{"compound": "sodium beryllate (Na2BeO2)", "space_group": "Ibam, No. 72", "method": "DFT (r2SCAN)", "volume per atom [Å3/atom]": 10.1, "experiment": "Na2BeO2 (P21): volume 11.89 Å³/atom (diffraction)"}